First-principles data

Compound	Symmetry	System	measured	Method	Remark	Result
NaMnO$_2$	P2/c	-	NaMnO2 (C2/m): ordered moment = 2.92 μB (for Mn, neutron powder diffraction)	AM05	-	largest atomic spin magnetic moment 3.457 μB
FrCrS$_2$	R$\bar{3}$m	parallel spins	-	BLYP+U	-	largest atomic spin magnetic moment 3.394 μB
Sr$_3$Fe$_2$O$_4$Br$_2$	I4/mmm	-	-	HSEsol	-	largest atomic spin magnetic moment 3.687 μB
Cs$_2$Li$_2$RhO$_4$	Immm	ε$_{biax}$ = +3% in the (001) plane	-	r²SCAN	-	largest atomic spin magnetic moment 0.586 μB; mean in-plane stress (negative in compression) 3.949 GPa
Ag$_4$CrNi$_3$O$_8$	R$\bar{3}$m	-	-	r²SCAN	-	largest atomic spin magnetic moment 2.730 μB
Cs2RuCl5Br	#107	-1.5% uniaxial strain along [100]	-	HSE06	-	largest atomic spin magnetic moment 1.655 μB
wolframite-type MnMoO$_4$	P2/c	ε$_{biax}$ = -2.25% in the (001) plane	-	HSE06	-	largest atomic spin magnetic moment 4.471 μB
ZrMnO$_4$	P2$_1$/c	-	-	AK13	-	largest atomic spin magnetic moment 2.921 μB
Fe4Pt	I4/m	spins 120° spiral	-	PBEsol	-	largest atomic spin magnetic moment 2.232 μB; energy referenced to the calculation started from parallel spins 263.7 meV per Fe atom
C$_{30}$H$_{15}$IN$_9$	P1	at 4 gigapascals	-	rVV10	-	largest atomic spin magnetic moment 0.013 μB
CaCoS$_2$O$_8$	C2/m	[100] axis strained uniaxially by -1%	-	PBEsol	-	largest atomic spin magnetic moment 2.607 μB; E$_{strained}$ − E$_{unstrained}$ 0.428 meV/atom; σ$_{uniaxial}$ (tensile > 0) -0.703 GPa
MnCN2	R-3m	-	-	r²SCAN	-	largest atomic spin magnetic moment 4.437 μB
MnI$_3$	P6$_3$/mcm	moments alternating up-down-up-down	-	LDA	-	largest atomic spin magnetic moment 3.618 μB; ΔE vs. the calculation with initially parallel spins 9.413 meV per Mn atom
BaRhBiO$_6$	P312	-	-	PBEsol	-	largest atomic spin magnetic moment 0.823 μB
orthorhombic NdGaO$_3$	-	(001) biaxial strain, ε$_∥$ = +3%, ε$_⊥$ = 0	NdGaO3 (Pnma): ordered moment = 1.1 μB (for Nd, roughly, below about 1 K, by neutron diffraction, on a powder)	LAK	-	largest atomic spin magnetic moment 2.731 μB
Rb2FeF5	P4/mmm	-	Rb2FeF5 (Pnma): ordered moment = 3.4 μB (for Fe, extrapolated to low temperature, non-collinear, neutron diffraction)	B1WC	-	largest atomic spin magnetic moment 4.242 μB
Cu$_2$Co$_2$TeO$_6$	C2/m	-	-	HSE06	-	largest atomic spin magnetic moment 2.710 μB
Ba$_2$CrNbO$_6$	Fm$\bar{3}$m	[111] axis strained uniaxially by +1.6%	-	TASK	not the ground state	largest atomic spin magnetic moment 2.960 μB
TiVO$_3$	R3c	-	-	r²SCAN	not the ground state	largest atomic spin magnetic moment 2.294 μB
TlNiF$_3$	Pm$\bar{3}$m	in the TlPdF$_3$ lattice	-	TM	-	largest atomic spin magnetic moment 1.785 μB
Sc$_3$CoPt$_2$	P4/mmm	at 8 gigapascals	-	PBEsol+SOC	doubtful	largest atomic spin magnetic moment 0.420 μB
pyrochlore Lu$_2$V$_2$O$_7$	Fd$\bar{3}$m	at 8 gigapascals	Lu2V2O7 (Fd-3m) at ambient pressure: ordered moment = 0.95 μB (powder, for V, 5 K, SQUID saturation moment per V)	LAK	-	largest atomic spin magnetic moment 0.999 μB
LaFeO$_3$	Imma	-	LaFeO3 (Pnma): ordered moment = 4.65 μB (for Fe, 43 K, neutron powder diffraction)	HSE06	-	largest atomic spin magnetic moment 4.187 μB
VTe$_2$	P$\bar{6}$m2	-	-	HSEsol	-	largest atomic spin magnetic moment 1.433 μB